According to r2SCAN+D3(BJ), NbMoSe3Te [P3m1, No. 156] (remark: without LO-TO splitting) has a maximum zone-center phonon frequency (no LO-TO splitting) of 310 1/cm.
According to AM05, LaAgO3 [R-3c, No. 167] has a volume of 13 Å³/atom.
At the PBEsol level, GeSi3 [P2/m] shows a volume of 21 Å³/atom.
According to rev-vdW-DF2, ScTi2RuN [I4/mcm] (remark: doubtful: it includes the strain energy of another functional's geometry) has a formation energy of -1.1 eV per atom.
According to r²SCAN, Mo2CoB2 [Immm, No. 71] (+0.5% biaxial strain in the (001) plane) has a unit-cell edge length a of 3.171 Å, a b-axis lattice constant of 4.560 Å, a unit-cell edge length c of 7.055 Å, a crystal density of 8.870 g/cm³, an avg. NN distance rNN of 2.095 Å and a shortest B–neighbor distance in the first coordination shell of 1.876 Å. As measured, Mo2CoB2 (Immm) has a = 3.166, b = 4.568, c = 7.091 Å (powder XRD, on the paper's own axes).
According to MACE-MPA-0 (machine-learned potential), BaSrPtCl [P2_1/m, No. 11] has a compression modulus of 24 GPa.
According to PBEsol, CdHgZn6Te8 [P3m1, No. 156] has a lowest optical phonon frequency at Γ (imaginary shown as negative) of 15.73 1/cm.
According to PET-OMAD-S+D3(BJ) (machine-learned potential), ScIn2N3 [Cmc21] has a G_Hill of 46.52 GPa, a Young's modulus (Voigt–Reuss–Hill average) of 125.9 GPa, a Poisson's ratio νH in the Hill approximation of 0.353, a longitudinal sound speed in the polycrystalline material of 5.865 km s⁻¹, a polycrystalline shear wave velocity of 2.795 km s⁻¹ and a Debye temperature derived from elastic moduli of 382.0 K.
According to LDA, Mo2Si [I4/mcm, No. 140] has an electronic DOS in a window of about ±0.2 eV centered on the Fermi energy of 0.779 states/eV per atom.
At the LDA level, silicon tetrafluoride (SiF4) [I-43m, No. 217] (at 6 GPa) shows a calculated E_gap of 7.5 eV.
At the r²SCAN level, In2Ga2S3Se [Cm, No. 8] (remark: doubtful: it includes the strain energy of another functional's geometry) shows a formation energy of -0.7 eV per atom.
According to HISS, quaternary Heusler MnCoNiAl has an electronic DOS in a window of about ±0.2 eV centered on the Fermi energy of 0.279 states/eV per atom, a spin polarization ratio near the Fermi energy of -9.55 % and a maximum atom-resolved spin moment of 3.994 Bohr magnetons.
According to PET-OMat-S (machine-learned potential), Ag2Ga2Se3Te [C2, No. 5] has a lowest optical phonon frequency at Γ (imaginary shown as negative) of 27.16 1/cm.
According to HISS, T′-lanthanum cuprate [I4/mmm, No. 139] (-0.75% biaxial strain in the (100) plane) (remark: without LO-TO splitting) has a maximum zone-center phonon frequency (no LO-TO splitting) of 526 1/cm. When unstrained La2CuO4 (Cmce) is measured, the highest zone-centre phonon is 684 cm⁻¹ (10 K, infrared reflectance with Kramers-Kronig analysis).
At the PBEsol level, MgScSe2 [R-3m, No. 166] shows a lowest optical phonon frequency at Γ (imaginary shown as negative) of 134.3 1/cm, an e-ph resistivity at room temperature (I ∥ ab) of 36.73 μΩ cm, a c-axis electron-phonon resistivity at room temperature of 50.78 μΩ cm, an EPC constant λ of 0.361 and an electron mean free path λ (300 K) of 4.470 nm.
At the r²SCAN level, BeHgMg2S4 [R3m, No. 160] shows a harmonic average of the effective mass of holes over crystal directions of 0.561 m_e.